Calculated properties

Calculations on Pd2 Ta3 (space group I4/mmm, no. 139) (+3% (100) biaxial strain) with DFT (r2SCAN) yield a volume of 16.9 Å³ per atom.

Calculations on Cl5 Rb2 Sb1 Se1 (space group I4mm, no. 107) (+3.38% shear deformation between [110] and [001]) with hybrid DFT (HSE06) yield a theoretical band gap of 1.18 eV.

With MACE-MPA-0 (machine-learned potential), we obtain for Fe2Mo (space group P63/mmc) (-0.75% biaxial strain in the (11-20) plane) a volume of 12.1 Å³ per atom.

With DFT (r2SCAN), we obtain for Cd5 Ga1 Mn2 (space group Pbam, no. 55) (with the lattice vectors of Mn₂Zn₅Ga) a density of states within about 0.4 eV of the Fermi level of 0.368 states/eV per atom, a spin polarisation near the Fermi level of -33.30 %, a shear modulus (Hill average) of 85.30 GPa, a Young's modulus (Hill average) of 231.4 GPa, a largest spin moment on one atom of 3.217 μB and a Poisson's ratio (Hill average) of 0.357.

With hybrid DFT (HSE06), we obtain for Ge2 Sb2 Se5 (space group Cm, no. 8) (uniaxially strained by +1.5% along [100]) (remark: doubtful: the cells may differ in a second way, such as a distortion that only some of them made, so their differences needn't come from the stated change) a theoretical band gap of 0.35 eV.

Calculations on Al2 Li3 Pd1 Zr2 (space group P3m1, no. 156) with MACE-MPA-0 (machine-learned potential) yield a lowest optical phonon at the zone centre (negative if imaginary) of 73.36 cm⁻¹.

With MS-B86bl, we obtain for Ni1 Pd1 Si1 (space group P4/nmm, no. 129) an energy of formation of -0.48 eV per atom.

Calculations on C1 N4 Ru2 Ta3 (space group P3m1, no. 156) with HSE12s yield a theoretical band gap of 0.00 eV.

With vdW-DF-cx, we obtain for Ni2MoS2Se4 (space group P3m1) (on the lattice of V2MoS2Se4) a density of states within about 0.2 eV of the Fermi level of 0.450 states/eV per atom.

With CHGNet 0.3.0 (machine-learned potential), we obtain for Co1 Li1 O6 Si2 (space group R3, no. 146) an elastic constant C44 of 92.36 GPa, a Poisson's ratio (Hill average) of 0.285, a longitudinal speed of sound in a polycrystal of 8.599 km/s, a transverse speed of sound in a polycrystal of 4.714 km/s and an elastic Debye temperature of 777.1 K.

Calculations on GePb8C3 (space group P3m1) with hybrid DFT (HSE06) yield a theoretical band gap of 0.00 eV.

Calculations on CH₇N₇O₄ (space group Pc, no. 7) with r²SCAN+D3(BJ) yield a volume of 8.9 Å³ per atom. Measurements on it find a volume of 9.59 Å³/atom (293 K, diffraction).

Calculations on Sb6TeSe3 (space group Pm) with hybrid DFT (HSE06) yield a density of states within about 0.2 eV of the Fermi level of 0.312 states/eV per atom.

With DFT-PBEsol, we obtain for Cl6 Cs2 Re1 (space group Fm3̄m, no. 225) a largest spin moment on one atom of 2.286 μB and a median energy of the optical transitions of 8.340 eV.

With DFT (LDA), we obtain for Cd2 Ge1 Se4 (space group Ama2, no. 40) (remark: doubtful: it includes the strain energy of another functional's geometry) an energy of formation of -0.28 eV per atom.

With SevenNet-l3i5 (machine-learned potential), we obtain for Fe1 Ti5 Zn4 (space group P4/mmm, no. 123) (remark: doubtful: it relaxed to a cell whose proportions differ from the given one's by over 8%; without LO-TO splitting) a top optical phonon of 269 cm⁻¹.

With PET-MAD-S 1.6 (machine-learned potential), we obtain for Cd3 S1 Se3 Zn1 (space group P3m1, no. 156) a bulk modulus of 52 GPa.

Calculations on Al1 Cu2 Ga1 S4 (space group P1, no. 1) with WC (remark: doubtful: it includes the strain energy of another functional's geometry) yield an energy relative to the I-42m order of 40.01 meV/atom.

Calculations on BaSnHf2O6 (space group Pmm2) with DFT (r2SCAN) yield an energy of formation of -3.25 eV per atom.

With DFT-PBEsol, we obtain for Ga1 In8 Si1 (space group P1, no. 1) a density of states within about 0.2 eV of the Fermi level of 0.434 states/eV per atom.

With PBEsol+DMFT, we obtain for FeCo4Ni8 (space group C2/m) (at 8 GPa) a largest lasting moment of a d shell in the paramagnet of 2.071 μB and a largest instantaneous moment of a d shell of 2.487 μB.

With r²SCAN+D3(BJ), we obtain for stibnite Sb₂S₃ (uniaxially strained by -1.5% along [001]) a mean electron mass of 0.40 electron masses.

Calculations on Ba2 In1 O6 W1 (space group Fm3̄m, no. 225) with PET-OMat-S (machine-learned potential) yield a volume of 14.8 Å³ per atom.

Calculations on Ba1 Ga2 Mg1 Sb4 Sr1 (space group Cm, no. 8) with SevenNet-l3i5 (machine-learned potential) (remark: doubtful: it relaxed to a cell whose proportions differ from the given one's by over 8%) yield a shear modulus (Hill average) of 9.25 GPa, a Young's modulus (Hill average) of 25.19 GPa, a Poisson's ratio (Hill average) of 0.361, a longitudinal speed of sound in a polycrystal of 2.805 km/s, a transverse speed of sound in a polycrystal of 1.307 km/s and an elastic Debye temperature of 141.3 K.

With DFT (LDA), we obtain for L12 TiPd₃ (+1.2% (111) biaxial strain) a lowest optical phonon at the zone centre (negative if imaginary) of 136.1 cm⁻¹.

Calculations on Rb2K2AuBr2Cl (space group P2/m) (+2.4% biaxial strain in the (001) plane) with hybrid DFT (HSE06) yield a theoretical smallest direct gap of 3.772 eV, an energy relative to the unstrained cell of 2.151 meV/atom and a mean in-plane stress, positive in tension of 0.418 GPa.

Calculations on C₁₄H₈CuP₆O₂ (space group P1̄, no. 2) (pressure: 3 GPa) with r²SCAN+D3(BJ) yield a volume of 11.1 Å³ per atom.

With HSE12s, we obtain for Ga2 La3 Rh2 Zn1 (space group Cm, no. 8) (remark: doubtful: it includes the strain energy of another functional's geometry) an energy relative to the Amm2 order of 0.062 meV/atom.

Calculations on In1 N8 Sc1 Y6 (space group C2/m, no. 12) (-1% (001) biaxial strain) with DFT-PBEsol yield a volume of 13.5 Å³ per atom.

With DFT-PBEsol, we obtain for O2 Sb1 Sc2 (space group I4/mmm, no. 139) a volume of 16.2 Å³ per atom.

Calculations on Al4 Rh2 Ru1 (space group R3m, no. 160) (-1% (0001) biaxial strain) with DFT (r2SCAN) (remark: doubtful: the average over energy may be far from the value at the Fermi level itself, and can even change the other way) yield a density of states within about 0.2 eV of the Fermi level of 0.556 states/eV per atom.

Calculations on an ultrathin sheet of Ga2 In1 Se2 Te1 (+2% in-plane uniaxial strain perpendicular to the shortest lattice vector) with SCAN yield a hole mass (harmonic mean over directions) of 0.250 m_e.